HSE06 hybrid DFT run on tetragonal Hg2GeTe4 in I-4 finished: computed smallest direct gap = 0.79 eV, computed energy gap including spin-orbit interaction = 0.49 eV; vs experiment: band gap 0.4 eV (polycrystal, Goldsmid-Sharp estimate from the measured Seebeck maximum)